Simulation summary

* Cd3Sb2 (space group P21/m, No. 11): r2SCAN+rVV10 volume 29.9 Å³/atom
* FeScO3 (space group Pnma): r2SCAN+U volume 10.3 Å³/atom
* Cd3AsAt3 (space group P3m1, No. 156): r2SCAN+rVV10 volume 36.0 Å³/atom
* TlAg5Se3 (space group P4/nbm, No. 125): r2SCAN+rVV10 volume 21.4 Å³/atom
* TcMnAs (space group P-62m, No. 189): DFT-r2SCAN volume 14.8 Å³/atom
* defect chalcopyrite CdAl2Te4: DFT-PBEsol volume 31.7 Å³/atom
* Ca2FeP2 (space group Ibam): DFT-r2SCAN volume 21.5 Å³/atom
* Mg2PtSi (space group P63/mmc, No. 194): DFT-r2SCAN volume 16.9 Å³/atom; vs observed: volume 16.73 Å³/atom (diffraction)
* MnSbF8 (space group C2, No. 5): r2SCAN+U volume 13.2 Å³/atom
* Pt3Ga7 (space group Im-3m, No. 229): DFT-PBE volume 17.6 Å³/atom
* perovskite-type SmRh3B: DFT-r2SCAN volume 14.9 Å³/atom; vs observed: volume 14.76 Å³/atom (diffraction)
* Fe4SiP (space group P-6, No. 174): DFT-r2SCAN volume 11.2 Å³/atom
* ZrAuIn (space group F-43m, No. 216): DFT-r2SCAN volume 22.5 Å³/atom
* PbIr2S4 (space group Fd-3m, No. 227): DFT-r2SCAN volume 21.2 Å³/atom
* Na2PtO3 (space group Fddd, No. 70): DFT-r2SCAN volume 11.1 Å³/atom; vs observed: volume 11.17 Å³/atom (diffraction)
* CsNaH2 (space group P4/nmm, No. 129): DFT-r2SCAN volume 22.5 Å³/atom
* MgPdCuAu (space group P4/nmm, No. 129): DFT-r2SCAN volume 15.1 Å³/atom
* UAs2 (space group Fm-3m): DFT-PBE volume 24.0 Å³/atom; vs observed: UAs2 (P4/nmm): volume 21.15 Å³/atom (diffraction)
* Li2CO3 (space group Cm, No. 8): DFT-r2SCAN volume 9.3 Å³/atom; vs observed: Li2CO3 (C2/c): volume 9.74 Å³/atom (diffraction)
* Cs2InGaBr6 (space group Fm-3m, No. 225): rev-vdW-DF2 volume 34.9 Å³/atom
* PbLu2Se4 (space group Cmmm, No. 65): r2SCAN+rVV10 volume 26.4 Å³/atom
* Li2ICl (space group P-4m2, No. 115): DFT-r2SCAN volume 26.1 Å³/atom
* Mg4ReN5 (space group I4, No. 79): DFT-r2SCAN volume 10.2 Å³/atom
* Fe3Co4Al (space group I41/amd, No. 141): DFT-r2SCAN volume 11.4 Å³/atom